With optPBE-vdW, we obtain for Bi3InSe6 (#166) (R-3m configuration, 0% heteroatomic pairs) (remark: doubtful: it includes the strain energy of another functional's geometry) a formation energy of -0.4 eV per atom.
Calculations on Ag4Zn2SiGeSe4Te4 (#5) with PBEsol yield a volume of 27 Å³ per atom.
With GLLB-SC, we obtain for ZrTiSnS6 (#146) a calculated band gap of 1.3 eV.
Calculations on BaTa4C6 (P4/mmm) (+2% uniaxial strain along [110], other dimensions held) with SG4 yield a density of states within about 0.4 eV of the Fermi level of 0.555 states/eV per atom, an energy relative to the unstrained cell of 4.335 meV/atom and a uniaxial stress, positive in tension of 4.848 GPa.
With r2SCAN+SOC, we obtain for YZrTiNi9 (#160) a calculated band gap of 0.0 eV.
With PET-OMAD-S (machine-learned potential), we obtain for HfV2SiC4 (#156) (8 GPa) a volume of 11 Å³ per atom.
Calculations on PbSn2MgTe4 (#25) with PBEsol yield a formation energy of -0.4 eV per atom.
With LDA, we obtain for Ge2Si3C7 (Amm2) (remark: doubtful: it includes the strain energy of another functional's geometry) a formation energy of 1.0 eV per atom.
With r2SCAN, we obtain for Al3B4N6As (#160) (+1.6% (0001) biaxial strain) a density of states within about 0.4 eV of the Fermi level of 0.046 states/eV per atom, an energy relative to the unstrained cell of 7.263 meV/atom and a mean in-plane stress, positive in tension of 8.022 GPa.
With LDA, we obtain for Co2Au3In2Bi (#25) (12 GPa) a calculated band gap of 0.0 eV.
Calculations on ZrSn2S4Se2 (#8) (ε_[010] = +0.8%, uniaxial) with HSE06+D3 yield a lattice constant a of 13.84 Å, a lattice constant b of 3.733 Å, a lattice constant c of 9.044 Å, a density of 4.566 g/cm³, a mean distance to the nearest neighbour of 2.568 Å and a shortest distance from Se to its first shell of neighbours of 2.647 Å.
Calculations on Mg3Pd3P4 (P-43m) with r2SCAN+rVV10 (remark: doubtful) yield a density of states within about 0.2 eV of the Fermi level of 0.469 states/eV per atom.
With r2SCAN+SOC, we obtain for Sc2N3 (#164) (constrained to the U2N3 lattice) a calculated band gap of 0.0 eV.
With r2SCAN, we obtain for MgTi3Ru4 (#166) a density of 8.240 g/cm³, a mean distance to the nearest neighbour of 2.612 Å, a lattice constant a of 4.349 Å, a lattice constant c of 21.12 Å and a mean distance from the Ru site to its 14 nearest neighbours of 2.833 Å.
With HSE06, we obtain for Mn2CoGe (#216) (4 GPa) (remark: doubtful: the run may have ended in a false, metastable or unconverged electronic or spin state) a density of states within about 0.2 eV of the Fermi level of 0.142 states/eV per atom, a spin polarisation near the Fermi level of 90.05 % and a largest spin moment on one atom of 3.966 μB.
Calculations on Pt2SnSi2 (P63/mmc) with LDA yield a volume of 17 Å³ per atom.
Calculations on BeHgGe2P4 (#40) with r2SCAN yield a formation energy of -0.1 eV per atom.
Calculations on ZnAlNSe (#160) with PBEsol yield a volume of 15 Å³ per atom.
Calculations on CoNi5Ge3 (Amm2) with r2SCAN yield a net magnetic moment of 0.1 μB per atom.
With PBEsol, we obtain for CaMn2P2 (#139) a calculated band gap of 0.0 eV.
Calculations on AgSc2CSn (#123) with r2SCAN yield a density of states within about 0.2 eV of the Fermi level of 0.360 states/eV per atom, a shear modulus (Hill average) of 58.77 GPa, a Young's modulus (Hill average) of 148.1 GPa, an elastic constant C11 of 210.0 GPa, an elastic constant C12 of 50.99 GPa and an elastic constant C13 of 56.97 GPa.
Calculations on SrAu2SiS4 (I222) with HSE06 yield a lattice constant a of 6.251 Å, a lattice constant b of 7.470 Å, a lattice constant c of 8.358 Å, a density of 5.428 g/cm³ and a mean distance to the nearest neighbour of 2.300 Å.
Calculations on wolframite InTaO4 (P2/c) (-1% biaxial strain in the (010) plane) with HSE06 yield a calculated band gap of 5.3 eV.
With r2SCAN+D3(BJ)-ATM, we obtain for YScZr6Cu4 (#25) (remark: doubtful: it includes the strain energy of another functional's geometry) an energy relative to the I4mm order of -0.764 meV/atom.
With r2SCAN, we obtain for FeCo3Pd (#11) a mean distance from the Pd site to its 12 nearest neighbours of 2.623 Å.
Calculations on Na2SiMoN4 (#82) (biaxially strained by +4.5% in the (001) plane, cell otherwise fixed) with r2SCAN (remark: doubtful) yield a hole mass (harmonic mean over directions) of 1.824 m_e.
With HSE06, we obtain for wurtzite ZnTe (#186) a calculated smallest direct gap of 2.177 eV and a hole mass (harmonic mean over directions) of 0.289 m_e. In experiments on ZnTe (F-43m), the hole mass is 0.65 m_e (298 K). In experiments on ZnTe (P63mc), the band gap is 2.3 eV (nanostructure, micro-photoluminescence of single nanowires at room temperature).
Calculations on antiperovskite Sr3GeO (#62) (ε_[010] = +1.2%, uniaxial) with r2SCAN yield an energy relative to the unstrained cell of 0.955 meV/atom and a uniaxial stress, positive in tension of 1.039 GPa.
Calculations on Ta2IrCo3Ni2 (#65) with PBEsol yield a formation energy of -0.4 eV per atom.
Calculations on Zr2ScRu3 (#71) with r2SCAN yield a volume of 17 Å³ per atom.
With DD-r2SCANH, we obtain for Sc6AsN5 (#157) (biaxially strained by +1% in the (0001) plane, cell otherwise fixed) a calculated band gap of 3.0 eV.
Calculations on Sr3Zn4Si2 (#12) with SCAN+rVV10 (remark: doubtful: it includes the strain energy of another functional's geometry) yield a formation energy of -0.4 eV per atom.